DFT results

Task: estimate the DFT (r2SCAN) result for a neutral Al vacancy (site 4 of 4) in Ti2NbAl9 in P-1 (24-atom cell, from the pure elements).
Answer: formation energy 2.58 eV

Q: What does PET-OMat-S (machine-learned potential) give for a neutral Sb vacancy in Ge2SbScTe5 in #156 (36-site supercell, all Δμ = 0 relative to the elemental phases) (remark: doubtful: it includes the strain energy of another functional's geometry)?
A: The formation energy is 0.52 eV.

Task: estimate the MACE-MPA-0 (machine-learned potential) result for Cs2SiAs2 in Ibam.
Answer: volume 35.7 Å³ per atom
Experimentally, Cs2SiAs2 (Ibam) has a volume of 35.06 Å³/atom (diffraction).

Task: estimate the PET-OMAD-S (machine-learned potential) result for rock-salt SnS in Fm-3m.
Answer: volume 23.6 Å³ per atom
When it is measured, the volume is 24.39 Å³/atom (diffraction).

Q: What does PBE0@PBE give for Se2SnZn in #160?
A: The computed band gap is 1.21 eV.

Task: estimate the DFT (PBE) result for B4PSb3 in #215.
Answer: energy of mixing from BSb and BP in the F-43m structure 93.53 meV/atom

Task: estimate the DFT (PBE) result for the (11-20) surface plane of InN2Sc in #166 (slab thickness = 8.1 Å).
Answer: ionization energy 3.72 eV

Task: estimate the MACE-MPA-0 (machine-learned potential) result for IrO4Pt in #65.
Answer: formation energy -0.77 eV per atom